DFT results

DFT-PBE gives TiV2Sn (space group I4/mcm) an energy of formation of 0.09 eV/atom.

DFT-PBEsol gives bismuth indium gallium oxide (Bi$_{2}$InGaO$_{6}$) (space group R3, #146) a density of 8.448 g/cm³, a mean distance to the nearest neighbour of 2.098 Å, a lattice constant a of 5.670 Å, a lattice constant c of 14.79 Å and a mean distance from the Bi site to its 6 nearest neighbours of 2.385 Å.

MACE-MPA-0 (machine-learned potential) gives the Fe-Pt-Ni compound Fe$_{8}$PtNi$_{3}$ (space group P$\bar{3}$m1, #164) (ε_[0001] = +0.75%, uniaxial) an energy relative to the unstrained cell of 0.495 meV/atom and a uniaxial stress, positive in tension of 1.697 GPa.

DFT-PBEsol gives AlB2-type HfB2 (space group P6/mmm) (+2.4% biaxial strain in the (0001) plane, other dimensions held) a density of states within about 0.2 eV of the Fermi level of 0.111 states/eV per atom, an energy relative to the unstrained cell of 22.69 meV/atom and a mean in-plane stress, positive in tension of 14.90 GPa.

DFT-PBEsol predicts that barium iron vanadium oxide (Ba$_{2}$FeVO$_{6}$) (space group Pmm2, #25) has a longest distance from V to its first shell of neighbours of 1.948 Å.

PW91 gives 4H-SiC (space group P63mc) a computed smallest direct gap of 3.389 eV. When SiC (cubic, F-43m) is measured, the smallest direct gap is 6.0 eV (300 K).

PET-MAD-S 1.6+D3(BJ) (machine-learned potential) gives indium gallium sulfide (InGa$_{5}$S$_{6}$) (space group Cm, #8) an energy of formation of -0.82 eV/atom.

PET-OMat-S (machine-learned potential) predicts that ordered InAs$_{0.75}$Sb$_{0.25}$ (space group Cm, #8) (under biaxial strain of +2% in the (001) plane) has an energy relative to the unstrained cell of 5.736 meV/atom and a mean in-plane stress, positive in tension of 1.442 GPa.

DFT (LDA) predicts that WGe$_{2}$ (tungsten digermanide) (space group I4/mmm, #139) (lattice parameters set to WSi$_{2}$ values) has a density of states within about 0.2 eV of the Fermi level of 0.205 states/eV per atom and a mean Fermi velocity of 4.837 10⁵ m/s.

PBE+D3(BJ) predicts that ordered GaSe$_{0.25}$S$_{0.75}$ (space group P3m1, #156) (under biaxial strain of +1.6% in the (0001) plane) has a mean electron mass of 0.16 m_e.

SevenNet-l3i5 (machine-learned potential) predicts that MgSiN2 (space group P3m1) has a bulk modulus of 160 GPa. When MgSiN2 (Pna21) is measured, the bulk modulus is 184 GPa (powder).

DFT-PBE predicts that a sheet of WMoTe4 (+0.75% uniaxial strain in its plane, at right angles to a shortest lattice vector) has an electron affinity of 3.63 eV.

PBE+D3(BJ) gives AlB$_{4}$P$_{5}$ (space group Fmm2, #42) a computed smallest direct gap of 0.499 eV.

MACE-MPA-0 (machine-learned potential) gives barium cadmium selenide (BaCd$_{3}$Se$_{4}$) (space group Pm$\bar{3}$m, #221) an energy of formation of -0.73 eV/atom.

DFT-PBEsol gives CrN (chromium nitride) (space group I4/mmm, #139) (remark: doubtful) a largest spin moment on one atom of 1.847 μB. Experiment gives CrN (phase not stated) an ordered moment of 2.4 μB (for Cr, 77 K).

PET-OMat-S (machine-learned potential) gives the Pd-Cu compound Pd$_{3}$Cu (space group Cmmm, #65) a bulk modulus of 161 GPa.

DFT-PBE predicts that WVO4 (space group Pmma) (+0.5% uniaxial strain along [100]) has a lattice constant a of 5.837 Å, a lattice constant b of 3.946 Å, a lattice constant c of 9.110 Å, a density of 4.729 g/cm³, a mean distance to the nearest neighbour of 1.872 Å and a shortest distance from W to its first shell of neighbours of 1.883 Å.

DFT-PBEsol predicts that the Tl-Al compound Tl$_{2}$Al$_{5}$ (space group C2/m, #12) has a density of states within about 0.2 eV of the Fermi level of 0.388 states/eV per atom.

DFT-PBEsol gives B$_{12}$BeC$_{2}$ (space group R$\bar{3}$m, #166) a density of states within about 0.4 eV of the Fermi level of 0.197 states/eV per atom.

DFT-HSE06 gives GePt$_{3}$Si$_{2}$Ti$_{3}$ (space group P$\bar{6}$, #174) (remark: doubtful: the step to a band edge, which was taken from another method's bands, may not hold here) a computed band gap of 0.00 eV.

DFT-PBE predicts that cadmium palladium oxide (CdPdO$_{2}$) (space group P4/mmm, #123) has an energy of formation of -0.48 eV/atom.

DFT-PBE predicts that Ga$_{2}$O$_{3}$ (gallium oxide) (space group C2/c, #15) has a computed band gap of 2.22 eV. When Ga2O3 (C2/m) is measured, the band gap is 4.9 eV (bulk).

DFT-PBE gives tungsten titanium oxide (WTiO$_{4}$) (space group Cmmm, #65) (ε_[100] = +2.4%, uniaxial) a volume of 11.3 Å³/atom.

PBE+U predicts that W3MoSe12 (space group P4) has a hole mass (harmonic mean over directions) of 0.843 m_e.

DFT-r2SCAN gives a free-standing 2D crystal of tantalum molybdenum sulfide (Ta$_{4}$MoS$_{10}$) (biaxially strained in plane by +3.2%) a density of states within about 0.2 eV of the Fermi level of 0.464 states/eV per atom, an energy relative to the unstrained cell of 32.11 meV/atom and a mean in-plane stress, positive in tension of 4.773 N/m.

DFT-PBE gives ordered Ga$_{0.25}$Al$_{0.75}$N (space group Pm, #6) (Pm atomic arrangement with 33% mixed pairs) a computed band gap of 3.31 eV. In the lab, Ga0.25Al0.75N (alloy, wurtzite, P63mc) shows a band gap of 5.25 eV (film, 300 K, deep-UV photoluminescence).

rev-vdW-DF2 predicts that lead zinc oxide (PbZnO$_{2}$) (space group P4mm, #99) (ε_[110] = +1.2%, uniaxial) (remark: doubtful) has a mean electron mass of 0.72 m_e.

DFT (LDA) predicts that Ge3SiO8 (space group P2/m) has a hole mass (harmonic mean over directions) of 1.251 m_e.

DFT-PBEsol predicts that barium zirconium lead oxide (Ba$_{2}$ZrPbO$_{6}$) (space group P4/mmm, #123) (ε_[001] = +3%, uniaxial) has a lattice constant a of 4.208 Å, a lattice constant c of 8.676 Å, a density of 7.233 g/cm³, a mean distance to the nearest neighbour of 2.279 Å, a shortest distance from O to its first shell of neighbours of 2.104 Å and a longest distance from O to its first shell of neighbours of 2.230 Å.

vdW-DF-cx predicts that Ta2VP3 (space group P-6) has a computed band gap of 0.00 eV.

DFT-PBEsol predicts that sulvanite Cu3NbSe4 (space group P-43m) has a static permittivity of 8.1.

MACE-MPA-0 (machine-learned potential) predicts that the Ag-Bi compound AgBi$_{3}$ (space group Pm$\bar{3}$m, #221) has a longitudinal speed of sound in a polycrystal of 2.289 km/s, a transverse speed of sound in a polycrystal of 0.791 km/s and an elastic Debye temperature of 87.17 K.